Task: estimate the r²SCAN+rVV10 result for Cs<sub>2</sub>PtF<sub>6</sub> (cesium hexafluoroplatinate(IV)) (P-3m1).
Answer: net magnetization 0.00 μ_B/atom

Q: What does HSE06 give for K<sub>2</sub>Rb<sub>2</sub>OF<sub>2</sub> (Cmmm)?
A: The calculated energy gap is 2.16 eV.

Task: estimate the a Pourbaix diagram (r²SCAN+U, with tabulated energies of ions and oxides) result for WMnSr<sub>2</sub>O<sub>6</sub> (P2<sub>1</sub>/c) (pH: 7, window: pH).
Answer: Pourbaix decomposition energy at pH 7 and 0.4 V 0.20 eV/atom, fraction of non-O, non-H atoms dissolved or released as gas at pH 7 and 0.4 V 100 % and volume ratio of oxygen-containing solid products to the parent phase at pH 7 and 0.4 V 0.0

Q: What does r²SCAN+rVV10 give for Pt<sub>3</sub>Lu<sub>4</sub>Sb<sub>4</sub> (P-43m)?
A: The crystallographic density D<sub>x</sub> is 11.31 g/cm³, the E<sub>compound</sub> − E<sub>competing</sub> phases is 53 meV atom⁻¹, the cohesive energy E<sub>c</sub> is 5.59 eV/atom and the DOS at the Fermi level is 0.09 per eV per atom.

Q: What does r²SCAN give for LiCdVO<sub>4</sub> (lithium cadmium vanadate) (Cmcm)?
A: The enthalpy of formation is -2.24 eV/atom.

Task: estimate the r²SCAN+U result for TiFeCsO<sub>4</sub> (Ima2).
Answer: net magnetization 0.00 μ_B/atom

Q: What does r²SCAN give for MnMo<sub>2</sub>B<sub>4</sub> (Immm)?
A: The maximum on-site magnetic moment is 3.22 Bohr magnetons, the magnetization is 0.00 T, the abs((N_↑ − N_↓)/(N_↑ + N_↓)) at E<sub>F</sub> is 0.0 % and the energy gain of the FM state over the most stable alternative spin configuration is -99 meV per magnetic atom.

Q: What does r²SCAN+D4 give for α-zirconium nitride iodide (Pmmn)?
A: The crystallographic density D<sub>x</sub> is 5.22 g/cm³ and the E<sub>compound</sub> − E<sub>competing</sub> phases is -131 meV atom⁻¹.
In the lab, ZrNI (Pmmn) shows a density of 5.31 g/cm³ (FeOCl type, X-ray density, X-ray powder diffraction).

Q: What does HSE06 give for KTlPb (P63/mmc)?
A: The enthalpy of formation is -0.07 eV/atom.

Q: What does r²SCAN give for PdNi (R-3m)?
A: The net magnetization is 0.58 μ_B/atom.

Task: estimate the r²SCAN+rVV10 result for Pb(OH)I (lead hydroxyiodide) (P3m1).
Answer: cell volume per atom 21.4 Å^3/atom
Experimentally, Pb(OH)I (Pnma) has a volume of 21.56 Å³/atom (diffraction).

Q: What does r²SCAN give for CuLi<sub>2</sub>SiO<sub>4</sub> (I-42m)?
A: The crystallographic density D<sub>x</sub> is 3.53 g/cm³ and the cohesive energy E<sub>c</sub> is 5.08 eV/atom.

Q: What does rev-vdW-DF2 give for C<sub>2</sub>H<sub>2</sub>Cl<sub>2</sub> (P2<sub>1</sub>/c)?
A: The cell volume per atom is 16.0 Å^3/atom.

Q: What does r²SCAN give for Ca2CoNiSi6 (Amm2)?
A: The B<sub>0</sub> is 108 GPa, the G-modulus is 59 GPa and the elastic modulus (E) is 149 GPa.

Task: estimate the PBE result for TaHf<sub>2</sub>B<sub>6</sub> (P6/mmm).
Answer: G-modulus 223 GPa and elastic modulus (E) 523 GPa

Task: estimate the HSE06 result for Sb<sub>2</sub>SeS<sub>2</sub> (P2<sub>1</sub>).
Answer: calculated minimum direct energy gap 1.62 eV
Measurements on Sb2SeS2 (alloy, Pnma) find a band gap of 1.42 eV (film, optical transmission).

Task: estimate the r²SCAN result for GdCuAu (Pnma).
Answer: enthalpy of formation -0.57 eV/atom

Q: What does r²SCAN fit to orders, Monte Carlo give for Rb3Mn4CuP4 (I4/mmm) (transition: Néel)?
A: The Néel temperature T<sub>N</sub> from a fit to the energies of magnetic orderings is 555 K.

Q: What does r²SCAN linear response give for Na2MnN2 (Ibam)?
A: The linear-response magnon bandwidth W is 463 meV, the Curie-Weiss temperature from linear response is -1968 K and the magnon velocity v<sub>m</sub> calculated by the linear-response method is 174.9 km/s.

Task: estimate the r²SCAN result for AgCsF<sub>2</sub> (P4/mmm).
Answer: net magnetization 0.00 μ_B/atom

Task: estimate the r²SCAN+U result for SbF<sub>5</sub> (antimony pentafluoride) (Cmc2<sub>1</sub>).
Answer: net magnetization 0.00 μ_B/atom

Q: What does r²SCAN give for Os<sub>2</sub>Lu (Fd-3m)?
A: The cell volume per atom is 17.3 Å^3/atom.

Q: What does PBE0 give for SrHfO<sub>3</sub> (strontium hafnate) (R-3)?
A: The net magnetization is 0.00 μ_B/atom.

Q: What does r²SCAN give for BeMnB (Pnma)?
A: The enthalpy of formation is -0.34 eV/atom.

Q: What does PBE give for GaCs<sub>6</sub>Sb<sub>3</sub> (P2<sub>1</sub>/m)?
A: The crystallographic density D<sub>x</sub> is 4.36 g/cm³, the E<sub>compound</sub> − E<sub>competing</sub> phases is -36 meV atom⁻¹ and the cohesive energy E<sub>c</sub> is 1.93 eV/atom.

Task: estimate the r²SCAN result for OsNaRb<sub>2</sub>O<sub>6</sub> (Fmm2).
Answer: crystallographic density D<sub>x</sub> 5.17 g/cm³, E<sub>compound</sub> − E<sub>competing</sub> phases 35 meV atom⁻¹ and cohesive energy E<sub>c</sub> 4.20 eV/atom

Task: estimate the HSE06 result for SnAg<sub>2</sub>BaS<sub>4</sub> (I222).
Answer: calculated minimum direct energy gap 1.94 eV

Q: What does PBE give for Sr2EuI4Cl2 (C2/c)?
A: The maximum on-site magnetic moment is 6.85 Bohr magnetons, the magnetization is 0.18 T and the energy gain of the FM state over the most stable alternative spin configuration is 0.0 meV per magnetic atom.

Q: What does r²SCAN give for ZrHgGeTe (P4/nmm)?
A: The bulk elastic modulus is 31 GPa.

Task: estimate the r²SCAN+U result for CoAl(BO3)2 (R-3).
Answer: bulk elastic modulus 233 GPa

Q: What does G0W0@r²SCAN give for y-yttrium pyrosilicate (start: r²SCAN)?
A: The smallest direct energy gap from single-shot GW with r²SCAN orbitals and eigenvalues is 8.29 eV and the r2SCAN-based G0W0 direct–fundamental gap difference is 0.13 eV.

Task: estimate the r²SCAN+U result for BeMnO3 (Fddd).
Answer: crystallographic density D<sub>x</sub> 4.39 g/cm³ and E<sub>compound</sub> − E<sub>competing</sub> phases 67 meV atom⁻¹